Calculated properties

Task: estimate the GW (G₀W₀@PBE) result for AlB2As3 in #119.
Answer: calculated band gap 1.2 eV

Task: estimate the HSE06@PBE result for defect chalcopyrite Ga2ZnS4 in #82 (lattice parameters set to CdGa2S4 values).
Answer: calculated band gap 3.1 eV

Task: estimate the AM05 result for beta-Mg3As2.
Answer: calculated band gap 0.9 eV
As measured, Mg3As2 (cubic, Ia-3) has a band gap of 2.6 eV.

Task: estimate the HSE06@PBE result for ordered In0.5Al0.5P in #115 (uniaxial strain ∥ [100]: -1.2%).
Answer: calculated band gap 2.2 eV
In experiments on In0.5Al0.5P (alloy, F-43m), the smallest direct gap is 2.69 eV (film, 5 K).

Q: What does HSE06@PBE give for ordered Ga0.75Al0.25As in #115?
A: The calculated band gap is 1.6 eV.
In the lab, Ga0.75Al0.25As (alloy, F-43m) shows a band gap of 1.81 eV (film, 300 K, direct, reflectivity).

Task: estimate the r2SCAN result for TiHfC2 in I41/amd (on the lattice of TiTaC2).
Answer: calculated band gap 0.0 eV

Q: What does HSE06@PBE give for AlBAs2 in #115 (uniaxial strain ∥ [100]: -0.5%)?
A: The calculated band gap is 1.2 eV.

Q: What does r2SCAN give for antiperovskite MgCNi3 (at a pressure of 6 GPa)?
A: The calculated band gap is 0.0 eV.
When MgCNi3 (Pm-3m) at ambient pressure is measured, the band gap is 0 eV (a metal, no gap).

Q: What does PBE give for TiP-type ZrAs in P63/mmc (at 8 GPa)?
A: The calculated band gap is 0.0 eV.
As measured, ZrAs (P63/mmc) at ambient pressure has a band gap of 0 eV (metallic, no gap).

Task: estimate the PBE result for rock-salt SrO in Fm-3m.
Answer: calculated band gap 3.3 eV
In experiments on SrO (Fm-3m), the band gap is 6.1 eV (rocksalt, powder, O K-edge XES and XAS).

Q: What does HSE06 give for PtNa2H4 in #139 ((001) biaxial strain, ε = +2%)?
A: The calculated band gap is 3.3 eV.

Task: estimate the HSE06 result for GaInScN3 in #156 ((0001) biaxial strain, ε = +1.5%).
Answer: calculated band gap 2.7 eV

Task: estimate the GW (G₀W₀@PBE) result for BN in P-6m2 (-4.5% biaxial strain in the (0001) plane).
Answer: calculated band gap 6.3 eV
As measured, unstrained BN (P-6m2) has an optical gap of 6.04 eV (deep-UV cryogenic micro-photoluminescence of the exciton).

Q: What does PBEsol give for CdTl in #123?
A: The calculated band gap is 0.0 eV.

Q: What does GW (G₀W₀@PBE) give for ZnCa2N2 in #139 (at a pressure of 8 GPa)?
A: The calculated band gap is 1.3 eV.
Experiment gives ZnCa2N2 (crystalline ZnCa2N2, I4/mmm) at ambient pressure a band gap of 1.6 eV (powder).

Task: estimate the GW (G₀W₀@PBE) result for zinc-blende ZnS in #216 (uniaxial strain ∥ [111]: -1%).
Answer: calculated band gap 3.3 eV
Measurements on unstrained ZnS (zincblende, F-43m) find a band gap of 3.8 eV (direct).

Task: estimate the WC result for BePd in Pm-3m (on the lattice of BeNi).
Answer: calculated band gap 0.0 eV

Q: What does HSE06 give for moissanite-6H (SiC) (initial space group P63mc, form 1)?
A: The calculated band gap is 3.0 eV.
When SiC (P63mc) is measured, the band gap is 3.02 eV (6H).

Task: estimate the LDA result for B2NP in P3m1.
Answer: calculated band gap 0.0 eV

Q: What does GLLB-SC give for NaNCO in #160?
A: The calculated band gap is 8.2 eV.

Task: estimate the GW (G₀W₀@PBE) result for diamond cubic Si (at a pressure of 4.5 GPa).
Answer: calculated band gap 1.0 eV
In experiments on Si (diamond structure, Fd-3m) at ambient pressure, the band gap is 1.1 eV (0 K).

Task: estimate the GW (G₀W₀@PBE) result for Cd2CaP2 in #164.
Answer: calculated band gap 1.5 eV
As measured, it has a band gap of 1.58 eV (powder, photoluminescence).

Task: estimate the PBEsol result for alpha-MoB2 in #191.
Answer: calculated band gap 0.0 eV
As measured, it has a band gap of 0 eV (hexagonal, metallic, no gap).

Task: estimate the HSE06 result for B1 MgO ((001) biaxial strain, ε = -0.5%).
Answer: calculated band gap 6.5 eV
Experiment gives unstrained MgO (rock salt, Fm-3m) a band gap of 7.7 eV.

Q: What does PBE0 give for LuAsO4 in I41/amd?
A: The calculated band gap is 6.4 eV.

Task: estimate the B3PW91 result for rock-salt SrSe in #225.
Answer: calculated band gap 3.8 eV
Experimentally, it has an optical gap of 3.73 eV (NaCl type, 300 K, absorption edge).

Task: estimate the WC result for SnSi3 in P3m1 (-0.8% biaxial strain in the (0001) plane).
Answer: calculated band gap 0.0 eV

Task: estimate the r2SCANh result for wurtzite ZnO in #186.
Answer: calculated band gap 2.1 eV
Measurements on ZnO (P63mc) find a band gap of 3.35 eV (wurtzite, 300 K, direct).

Task: estimate the r2SCAN0 result for TiPbO3 in #99 ((001) biaxial strain, ε = +1.5%).
Answer: calculated band gap 3.9 eV

Q: What does HSE06@PBE give for Be2HgS3 in #156?
A: The calculated band gap is 2.2 eV.

Q: What does PBEsol give for LiCuO2 in C2/m (remark: doubtful)?
A: The calculated band gap is 0.4 eV.

Q: What does LDA give for rock-salt LiCl in #225 (+3% biaxial strain parallel to (110), zero out-of-plane strain)?
A: The calculated band gap is 5.7 eV.
Experimentally, unstrained LiCl (Fm-3m) has a band gap of 9.5 eV (approximate, exciton absorption not clearly separated, optical absorption).